Simulation summary

## ordered Sn0.5Si0.5O2 (space group P2, no. 3), N_O defect (site 5 of 6), N doping level: 8.33%
PBEsol results
remark: doubtful
change in cell volume per atom: -0.468 %

## ordered InAs0.5Sb0.5 (11-20) (space group P3m1, no. 156), 9.0 Å thick film
r2SCAN results
computed smallest direct gap: 1.156 eV
experiment: InAs0.5Sb0.5 (alloy, zinc blende, F-43m): band gap = 0.11 eV (film, 5 K, magneto-infrared transmission)

## rutile vanadium(IV) oxide (100), 6.9 Å thick film
PBE results
specific surface energy: 0.54 J/m2

## wurtzite InSb (space group P63mc), (11-20) surface, 9.1 Å film
LDA results
E_vac − E_CBM: 3.99 eV
experiment: InSb (F-43m): electron affinity = 4.57 eV

## AlGeRu2 (space group P4/mmm, no. 123)
r2SCAN results
bulk modulus K: 234 GPa

## ordered Ge0.5Si0.5O2 (110) (space group I4_1md, no. 109), 8.6 Å thick film
PBE results
ionisation energy: 8.42 eV

## ordered Mg0.5Cd0.5Te (space group R3m, no. 160), Sb_Mg defect, in-plane biaxial strain of -2%, (0001) orientation (pseudocubic {111}), 1-in-7 substitution
PBE results
remark: doubtful: it includes the strain energy of another functional's geometry
energy of substitution: 3.21 eV

## ordered NbAs0.5P0.5 (space group Imm2, no. 44)
WC results
remark: doubtful: it includes the strain energy of another functional's geometry
heat of formation: -0.90 eV/atom